Simulation summary

T2-Mo5B2Si by PET-MAD-S 1.6 (machine-learned potential) → V/N 12.6 Å³ per atom; vs measured: volume 12.46 Å³/atom (diffraction)